With HSE06 hybrid DFT, we obtain for tetragonal ErLa₂O₄Cl in P4/mmm, No. 123 (remark: not the ground state) a V/N of 18.3 Å^3/atom.

Calculations on Mn8Co10NiPd in I4/mmm (at 7.5 GPa) with DFT (PBEsol) yield a V/N of 10.8 Å^3/atom.

Calculations on cubic Ir-Ag compound IrAg₇ in Fm3̄m, No. 225 with mBEEF yield a V/N of 16.7 Å^3/atom.

In the lab, Ta2O5 (Pmmm) shows a volume of 12.73 Å³/atom (diffraction). With PET-OMAD-S+D3(BJ) (machine-learned potential), we obtain for orthorhombic tantalum oxide (Ta₂O₅) in Pbam, No. 55 (remark: doubtful: it relaxed to a cell whose proportions differ from the given one's by over 8%) a V/N of 16.6 Å^3/atom.

Calculations on tetragonal Hf-Au-Zn compound HfAu₅Zn₄ in P4/mmm, No. 123 (+1% isotropic strain within the (001) plane) with DFT (PBEsol) yield a V/N of 16.1 Å^3/atom.

With SevenNet-0 (machine-learned potential), we obtain for tetragonal K₂ZrCl₄Br₂ in I4/m, No. 87 a V/N of 32.5 Å^3/atom.

In experiments on BaS (Fm-3m), the volume is 32.58 Å³/atom (diffraction). Calculations on NaCl-type BaS with DFT (PBEsol) yield a V/N of 32.0 Å^3/atom.

Experiment gives unstrained BaCu2S2 (Pnma) a volume of 19.51 Å³/atom (diffraction). With vdW-DF-cx, we obtain for ThCr2Si2-type BaCu₂S₂ (ε_[110] = -0.75%, uniaxial) a V/N of 18.8 Å^3/atom.

In experiments on Cl (Cmce), the volume is 29.05 Å³/atom (diffraction). Calculations on tetragonal Cl in I4/mmm, No. 139 with DFT-LDA yield a V/N of 20.8 Å^3/atom.

Calculations on monoclinic XeC₂O₄F₂ in C2/m, No. 12 (-1.5% isotropic strain within the (100) plane) with HSE06+D3(BJ) yield a V/N of 18.0 Å^3/atom.

With DFT (PBEsol), we obtain for orthorhombic HgAlNO in Pmma, No. 51 a V/N of 15.8 Å^3/atom.

Calculations on orthorhombic Ta-Nb-Ru-Co compound Ta₃NbRu₃Co in Amm2, No. 38 with DFT (PBEsol) yield a V/N of 15.1 Å^3/atom.

Calculations on Rh7Au in Fm-3m with PET-OMat-S (machine-learned potential) yield a V/N of 14.5 Å^3/atom.

With DFT (PBEsol), we obtain for orthorhombic Ta-Mo-Rh compound TaMoRh₈ in Cmmm, No. 65 (-1% isotropic strain within the (001) plane) a V/N of 13.9 Å^3/atom.

With DFT (PBEsol), we obtain for trigonal thallium selenide (Tl₂Se) in P3̄m1, No. 164 a V/N of 30.8 Å^3/atom.

When C28H18N6 (P-1) is measured, the volume is 10.11 Å³/atom (273 K, diffraction). Calculations on triclinic C₂₈H₁₈N₆ in P1̄, No. 2 with rVV10 yield a V/N of 9.7 Å^3/atom.

Calculations on tetragonal Mn-Co-Pt-Ni compound Mn₂CoPt₂Ni in P4mm, No. 99 with MACE-MPA-0 (machine-learned potential) (remark: not the ground state) yield a V/N of 13.8 Å^3/atom.

Calculations on CaZrSiGeO7 in P1 (-1.6% biaxial strain in the (001) plane) with PET-OMat-S (machine-learned potential) yield a V/N of 13.1 Å^3/atom.

Calculations on tetragonal vanadium manganese silicide (VMn₂Si) in P4/mmm, No. 123 (-1.5% isotropic strain within the (001) plane) with WC yield a V/N of 11.0 Å^3/atom.

Calculations on orthorhombic cesium uranium oxide (Cs₂UO₄) in Cmmm, No. 65 (ε_[100] = +1%, uniaxial) with HSE06 hybrid DFT yield a V/N of 27.0 Å^3/atom.

With HSE06 hybrid DFT, we obtain for TlAlPo2 in I4/mcm a V/N of 33.7 Å^3/atom.

With AM05, we obtain for orthorhombic CaSO in Imm2, No. 44 a V/N of 18.0 Å^3/atom.

Calculations on trigonal tantalum vanadium gallium silicide (Ta₄V₆GaSi) in P3̄m1, No. 164 with PET-OMat-S (machine-learned potential) yield a V/N of 15.0 Å^3/atom.

Calculations on trigonal Ir-Ag-Cu-Al compound IrAg₂CuAl₄ in P3m1, No. 156 (+0.5% isotropic strain within the (0001) plane) with DFT (PBEsol) yield a V/N of 15.7 Å^3/atom.

Experimentally, CrO2 (P42/mnm) has a volume of 9.50 Å³/atom (diffraction). With PET-OMat-S (machine-learned potential), we obtain for rutile CrO₂ (remark: not the ground state) a V/N of 10.0 Å^3/atom.

With MS-PBEl, we obtain for tetragonal Zr-Pt-Ag compound ZrPt₆Ag in P4/mmm, No. 123 (+1.2% isotropic strain within the (001) plane) a V/N of 15.8 Å^3/atom.

With DFT (PBEsol), we obtain for Co3Si in P63/mmc (+3% uniaxial strain along [1-100]) a V/N of 10.2 Å^3/atom.

Calculations on YRuPO in P4/nmm (-1% biaxial strain in the (001) plane) with SevenNet-0 (machine-learned potential) yield a V/N of 15.6 Å^3/atom.

Calculations on hexagonal SeS₂ in P6₃/mmc, No. 194 with r2SCAN+D3(BJ) yield a V/N of 21.0 Å^3/atom.

Calculations on monoclinic Fe-Co-Ni-Pd compound Fe₅Co₃NiPd in Cm, No. 8 (ε_[010] = -0.75%, uniaxial) with EAM (force field) yield a V/N of 11.7 Å^3/atom.

Calculations on Mg2Zn3S2Te3 in R3m (-2% uniaxial strain along [1-100]) with DFT (PBEsol) yield a V/N of 25.8 Å^3/atom.

Calculations on rhombohedral indium aluminum phosphide (In₂Al₅P₇) in R3m, No. 160 with PET-OMAD-S (machine-learned potential) yield a V/N of 21.8 Å^3/atom.